Computed values

PBEsol run on TaGaCGe [P3m1], at a pressure of 1.5 GPa (remark: doubtful) finished: cell length c = 14.71 Å
PBEsol run on barium zirconium titanium oxide (Ba₂ZrTiO₆) [P4/mmm], (100) in-plane biaxial strain of -2.4% finished: cell length c = 4.008 Å, calculated density = 6.429 g/cc, mean distance to the closest neighbouring atom = 2.144 Å, shortest Zr–neighbor distance in the first coordination shell = 2.004 Å, maximum first-shell Zr–neighbour separation r_max = 2.092 Å, (100) out-of-plane strain = 1.598 %
PBEsol run on tin silicide (SnSi₅) [I4̄m2], uniaxial [100] strain of -1.2% finished: cell length c = 16.99 Å, calculated density = 3.261 g/cc, mean distance to the closest neighbouring atom = 2.397 Å, shortest Sn–neighbor distance in the first coordination shell = 2.538 Å, maximum first-shell Sn–neighbour separation r_max = 2.543 Å, ⟨ε⊥⟩ = 0.267 %
r2SCAN run on NbP [P-6m2], -2.25% biaxial strain in the (10-10) plane finished: cell length c = 3.248 Å, calculated density = 6.592 g/cc, mean distance to the closest neighbouring atom = 2.513 Å, shortest Nb–neighbor distance in the first coordination shell = 2.513 Å, maximum first-shell Nb–neighbour separation r_max = 2.528 Å, (101̄0) out-of-plane strain = 2.187 % [measured: unstrained NbP (tetragonal, I41md): density = 6.5 g/cm³ (298 K)]
r2SCAN+rVV10 run on lead zinc oxide (PbZnO₂) [P4mm] (remark: doubtful) finished: cell length c = 4.118 Å
PBEsol run on Li2AlGa2As [P3m1], -1.5% biaxial strain in the (10-10) plane finished: cell length c = 6.667 Å, calculated density = 4.008 g/cc, mean distance to the closest neighbouring atom = 2.634 Å, shortest Li–neighbor distance in the first coordination shell = 2.759 Å, maximum first-shell Li–neighbour separation r_max = 3.096 Å, (101̄0) out-of-plane strain = 1.403 %
r2SCAN run on SiGa [P6₃mc], at a pressure of 2 GPa (remark: doubtful) finished: cell length c = 7.076 Å
r2SCAN+D3(BJ) run on Ga2NP [P-6m2] (remark: doubtful) finished: cell length c = 6.189 Å
r2SCAN run on lutetium osmium silicide (LuOs₂Si₂) [I4/mmm], (100) in-plane biaxial strain of +3% finished: cell length c = 9.753 Å, calculated density = 12.02 g/cc, mean distance to the closest neighbouring atom = 2.524 Å, shortest Si–neighbor distance in the first coordination shell = 2.373 Å, maximum first-shell Si–neighbour separation r_max = 2.504 Å, (100) out-of-plane strain = -2.513 % [measured: unstrained LuOs2Si2 (I4/mmm): a = 4.12, c = 9.573 Å]
PBEsol run on CoPtO₂ delafossite, (112̄0) in-plane biaxial strain of +1.5% finished: cell length c = 17.97 Å, calculated density = 11.58 g/cc, mean distance to the closest neighbouring atom = 1.923 Å, shortest Pt–neighbor distance in the first coordination shell = 2.012 Å, maximum first-shell Pt–neighbour separation r_max = 2.012 Å, (112̄0) out-of-plane strain = -1.221 % [measured: unstrained CoPtO2 (delafossite, R-3m): a = 2.82, c = 17.8 Å]
PBEsol run on Fe2Co3Pt3 [P4mm], -1% uniaxial strain along [100] finished: cell length c = 7.210 Å, calculated density = 14.50 g/cc, mean distance to the closest neighbouring atom = 2.507 Å, shortest Fe–neighbor distance in the first coordination shell = 2.443 Å, maximum first-shell Fe–neighbour separation r_max = 2.796 Å, ⟨ε⊥⟩ = 0.390 %
PBEsol run on zinc silicon nitride (ZnSiN₂) [R3m], (101̄0) in-plane biaxial strain of +3% finished: cell length c = 15.94 Å, calculated density = 4.634 g/cc, mean distance to the closest neighbouring atom = 1.789 Å, shortest N–neighbor distance in the first coordination shell = 1.673 Å, maximum first-shell N–neighbour separation r_max = 2.177 Å, (101̄0) out-of-plane strain = -1.993 %
r2SCAN run on gallium telluride (Ga₇Te₁₀) [R32], uniaxial [11̄00] strain of -1.2% finished: cell length c = 18.06 Å, calculated density = 5.335 g/cc, mean distance to the closest neighbouring atom = 2.604 Å, shortest Te–neighbor distance in the first coordination shell = 2.562 Å, maximum first-shell Te–neighbour separation r_max = 2.686 Å, ⟨ε⊥⟩ = 0.213 % [measured: unstrained Ga7Te10 (R32): a = 14.323, c = 17.855 Å (diffraction)]
PBEsol run on tetragonal PbTiO3 [P4mm] (remark: doubtful) finished: cell length c = 4.257 Å, shortest O–neighbor distance in the first coordination shell = 1.763 Å [measured: a = 3.902, c = 4.147 Å (tetragonal)]
PBE run on aluminum orthovanadate (AlVO₄) [I4̄m2], (100) in-plane biaxial strain of +1% finished: cell length c = 9.242 Å, calculated density = 3.716 g/cc, mean distance to the closest neighbouring atom = 1.882 Å, shortest V–neighbor distance in the first coordination shell = 1.869 Å, maximum first-shell V–neighbour separation r_max = 1.901 Å, (100) out-of-plane strain = -0.630 %
PBEsol run on Mn-Co-Pt-Ni compound MnCoPtNi [Imma] (remark: doubtful) finished: cell length c = 5.129 Å, mean distance to the closest neighbouring atom = 2.564 Å, shortest Pt–neighbor distance in the first coordination shell = 2.564 Å
PBEsol run on Ba3SrSi8 [R32], +1.6% biaxial strain in the (11-20) plane finished: cell length c = 11.70 Å, calculated density = 4.053 g/cc, mean distance to the closest neighbouring atom = 2.718 Å, shortest Sr–neighbor distance in the first coordination shell = 3.263 Å, maximum first-shell Sr–neighbour separation r_max = 3.372 Å, (112̄0) out-of-plane strain = -0.892 %
PBEsol run on 21R-carborundum, (101̄0) in-plane biaxial strain of +1.6% finished: cell length c = 53.74 Å, calculated density = 3.132 g/cc, mean distance to the closest neighbouring atom = 1.892 Å, shortest C–neighbor distance in the first coordination shell = 1.891 Å, maximum first-shell C–neighbour separation r_max = 1.920 Å, (101̄0) out-of-plane strain = -0.531 % [measured: unstrained SiC (21R, R3m): a = 3.08, c = 52.89 Å; unstrained SiC (4H, P63mc): density = 3.239 g/cm³ (298 K, from lattice parameters)]
PBE run on scandium iron germanide (ScFeGe) [P6̄2m], (101̄0) in-plane biaxial strain of +1% finished: cell length c = 4.007 Å, calculated density = 5.921 g/cc, mean distance to the closest neighbouring atom = 2.589 Å, shortest Ge–neighbor distance in the first coordination shell = 2.471 Å, maximum first-shell Ge–neighbour separation r_max = 2.790 Å, (101̄0) out-of-plane strain = -0.915 % [measured: unstrained ScFeGe (P-62m): a = 6.532, c = 3.874 Å (2 K, neutron powder diffraction)]
PBEsol run on barium zinc fluoride (BaZnF₄) [R3̄m], at a pressure of 5 GPa (remark: doubtful) finished: cell length c = 17.85 Å
PBE run on AgLiClBr [P4/mmm], (100) in-plane biaxial strain of -2.4% finished: cell length c = 5.472 Å, calculated density = 4.445 g/cc, mean distance to the closest neighbouring atom = 2.736 Å, shortest Li–neighbor distance in the first coordination shell = 2.736 Å, maximum first-shell Li–neighbour separation r_max = 2.805 Å, (100) out-of-plane strain = 2.889 %
PBE run on iron cobalt aluminum arsenide (FeCoAl₂As₂) [R3̄m], (112̄0) in-plane biaxial strain of +1% finished: cell length c = 21.32 Å, calculated density = 5.805 g/cc, mean distance to the closest neighbouring atom = 2.429 Å, shortest Co–neighbor distance in the first coordination shell = 2.414 Å, maximum first-shell Co–neighbour separation r_max = 2.425 Å, (112̄0) out-of-plane strain = -1.007 %
PBEsol run on hafnium tungsten nitride (HfWN₂) [P3̄m1], (101̄0) in-plane biaxial strain of +1% finished: cell length c = 5.893 Å, calculated density = 14.98 g/cc, mean distance to the closest neighbouring atom = 2.216 Å, shortest W–neighbor distance in the first coordination shell = 2.199 Å, maximum first-shell W–neighbour separation r_max = 2.200 Å, (101̄0) out-of-plane strain = -0.763 %
PBEsol run on Fe-Co compound FeCo₇ [P4/mmm], uniaxial [100] strain of -1% finished: cell length c = 6.998 Å, calculated density = 9.278 g/cc, mean distance to the closest neighbouring atom = 2.437 Å, shortest Fe–neighbor distance in the first coordination shell = 2.447 Å, maximum first-shell Fe–neighbour separation r_max = 2.488 Å, ⟨ε⊥⟩ = 0.394 %